Ge2TeS3 in C2 by r2SCAN+rVV10 => volume 26 Å³/atom
Cu2Zn2S3 in P3m1 by r2SCAN => volume 18 Å³/atom
AgZn2InS4 in I-4 by r2SCAN+rVV10 => volume 22 Å³/atom
HgWO₄ in C2/c by r2SCAN+D4 => volume 14 Å³/atom; vs experiment: volume 13.47 Å³/atom (295 K, diffraction)
cubic perovskite YRh₃B by r2SCAN+rVV10 => volume 14 Å³/atom; vs experiment: volume 14.44 Å³/atom (diffraction)
Ba₃Tb₈CdPd₄O₂₀ in I4 by r2SCAN => volume 14 Å³/atom
Ag2SeO4 in Fddd by r2SCAN => volume 15 Å³/atom; vs experiment: volume 14.60 Å³/atom (diffraction)
NaAs₄O₆Cl in Cm by vdW-DF3-opt2 => volume 17 Å³/atom
ThRh₂Ge₂ in I4/mmm by r2SCAN => volume 18 Å³/atom
ordered BTe₀.₅Se₀.₅ in P3̄m1 by HSE06+D3 => volume 18 Å³/atom
AgPb4O4Cl in P4/n by r2SCAN+rVV10 => volume 21 Å³/atom; vs experiment: volume 21.02 Å³/atom (diffraction)
half-Heusler YNiBi in F4̄3m by r2SCAN+rVV10 => volume 22 Å³/atom